Simulation summary

Compound, Space group, Case, expt., Theory, Remark, Result
TiHf2Mg2, I4/mmm, -, -, HSE06, -, density of states within about 0.2 eV of the Fermi energy 0.448 states/eV per atom
In6Ir, P4/mmm, "-3% biaxial strain in the (001) plane, other dimensions held", -, r2SCAN+D3(BJ), -, density of states within about 0.2 eV of the Fermi energy 0.437 states/eV per atom; strain energy 21.25 meV atom⁻¹; average in-plane stress (σxx + σyy)/2 (tensile > 0) -5.248 GPa
Al2RhZr, P4/mmm, -, -, SCAN, -, density of states within about 0.2 eV of the Fermi energy 0.591 states/eV per atom; ⟨vF⟩ 4.533 10⁵ m/s
GeSi3C3Sn, Pm, -, -, rSCAN, -, density of states within about 0.2 eV of the Fermi energy 0.051 states/eV per atom
SnCu2, P-3m1, -, -, r²SCAN, -, density of states within about 0.2 eV of the Fermi energy 0.289 states/eV per atom
In2Au2Sb, P-3m1, -1.5% uniaxial strain along [11-20], -, MS-B86bl, -, density of states within about 0.2 eV of the Fermi energy 0.381 states/eV per atom
Zn3CaGe, P4mm, -, -, HSE06, -, density of states within about 0.2 eV of the Fermi energy 0.208 states/eV per atom
SrPd2Pt2Ag, Imm2, -, -, HSEsol, -, density of states within about 0.2 eV of the Fermi energy 0.405 states/eV per atom
Ba2Sb, I4/mmm, -0.5% uniaxial strain along [110], -, optB88-vdW, doubtful, density of states within about 0.2 eV of the Fermi energy 0.614 states/eV per atom
RhSrCl6, R-3m, -, -, AM05, -, density of states within about 0.2 eV of the Fermi energy 0.821 states/eV per atom; degree of spin polarisation around EF -68.96 %; highest spin magnetic moment among all atomic sites 0.549 μ_B
hR24-tungsten triboride, -, -, -, r²SCAN, -, density of states within about 0.2 eV of the Fermi energy 0.097 states/eV per atom
AlZnPtRu, F-43m, -, -, HISS, -, density of states within about 0.2 eV of the Fermi energy 0.194 states/eV per atom; ⟨vF⟩ 11.75 10⁵ m/s; isotropic shear modulus μ (Hill approximation) 125.0 GPa; modulus of elasticity (Hill average) 316.1 GPa; elastic constant C11 374.8 GPa; elastic constant C12 147.6 GPa
IrLa, R-3m, on the lattice of LaCo, -, r²SCAN, -, density of states within about 0.2 eV of the Fermi energy 0.620 states/eV per atom; ⟨vF⟩ 3.503 10⁵ m/s
CoNb2, I4/mcm, +3% biaxial strain in the (110) plane, -, PBEsol, -, density of states within about 0.2 eV of the Fermi energy 0.895 states/eV per atom; strain energy 19.55 meV atom⁻¹; average in-plane stress (σxx + σyy)/2 (tensile > 0) 6.657 GPa
Ti4C2AsP, P-6m2, -, -, SCAN, -, density of states within about 0.2 eV of the Fermi energy 0.604 states/eV per atom
L21 AlCo2Ti, -, "+3.6% biaxial strain in the (001) plane, other dimensions held", unstrained AlCo2Ti (Fm-3m): ordered moment 0.35 μB (for Co), TASK, doubtful, density of states within about 0.2 eV of the Fermi energy 0.332 states/eV per atom; ⟨vF⟩ 4.462 10⁵ m/s; degree of spin polarisation around EF 53.44 %; highest spin magnetic moment among all atomic sites 1.049 μ_B
Ga2RhZn3, Immm, -, -, r2SCAN+rVV10, -, density of states within about 0.2 eV of the Fermi energy 0.326 states/eV per atom
In4YN5, I-4m2, -, -, optB86b-vdW, -, density of states within about 0.2 eV of the Fermi energy 0.040 states/eV per atom
PbHfSe3Te, P3m1, "+2.4% biaxial strain in the (0001) plane, other dimensions held", -, HSE06+D3(BJ), -, density of states within about 0.2 eV of the Fermi energy 0.086 states/eV per atom; strain energy 11.35 meV atom⁻¹; average in-plane stress (σxx + σyy)/2 (tensile > 0) 2.725 GPa
V2NbC2, R-3m, -, -, PBEsol, -, density of states within about 0.2 eV of the Fermi energy 0.524 states/eV per atom; isotropic shear modulus μ (Hill approximation) 137.5 GPa; modulus of elasticity (Hill average) 347.9 GPa; elastic constant C11 483.5 GPa; elastic constant C12 114.2 GPa; elastic constant C13 148.5 GPa
PdPtBa4, C2/m, -, -, r²SCAN, -, density of states within about 0.2 eV of the Fermi energy 0.491 states/eV per atom
AlAu4Ti, Cmmm, -, -, HSEsol, -, density of states within about 0.2 eV of the Fermi energy 0.162 states/eV per atom; isotropic shear modulus μ (Hill approximation) 52.61 GPa; modulus of elasticity (Hill average) 143.8 GPa; Poisson's ratio (Voigt–Reuss–Hill average) 0.366; longitudinal sound velocity vl (polycrystalline) 4.096 km s⁻¹; transverse elastic wave velocity in the polycrystal 1.882 km s⁻¹
ScNb3, P63/mmc, -, -, BEEF-vdW, -, density of states within about 0.2 eV of the Fermi energy 1.344 states/eV per atom
HfCo2Sc, Fm-3m, -, -, r2SCAN+SOC, -, density of states within about 0.2 eV of the Fermi energy 0.364 states/eV per atom; highest spin magnetic moment among all atomic sites 1.123 μ_B; maximum on-site orbital magnetic moment (absolute value) 0.044 μ_B
BaLaZn2Ga2, P-3m1, -, -, PBEsol, -, density of states within about 0.2 eV of the Fermi energy 0.435 states/eV per atom; isotropic shear modulus μ (Hill approximation) 29.54 GPa; modulus of elasticity (Hill average) 73.60 GPa; elastic constant C11 114.4 GPa; elastic constant C12 18.04 GPa; elastic constant C13 28.75 GPa
In2Ag2MgSr, P-3m1, -, -, optB86b-vdW, -, density of states within about 0.2 eV of the Fermi energy 0.436 states/eV per atom
ZnBa2Ge, Fm-3m, -, -, MS1, -, density of states within about 0.2 eV of the Fermi energy 0.104 states/eV per atom
TiPtSi, P63mc, on the lattice of TiCoSi, -, AM05, -, density of states within about 0.2 eV of the Fermi energy 0.367 states/eV per atom
In3SbSe2, Immm, at 0.5 GPa, -, MS0, -, density of states within about 0.2 eV of the Fermi energy 0.281 states/eV per atom
HfSeTe, P3m1, -, -, rVV10, -, density of states within about 0.2 eV of the Fermi energy 0.183 states/eV per atom; ⟨vF⟩ 3.243 10⁵ m/s
C54 titanium disilicide, -, -, plasma energy 4.2 eV (Drude fit to optical constants), r²SCAN, -, density of states within about 0.2 eV of the Fermi energy 0.344 states/eV per atom; ħω_p (directional average) 5.298 eV; directionally averaged resistivity–mean free path product 12.22 10⁻¹⁶ Ω m²
Ag2Mg2Ca, I4/mmm, -1% biaxial strain in the (100) plane, -, PBEsol, -, density of states within about 0.2 eV of the Fermi energy 0.495 states/eV per atom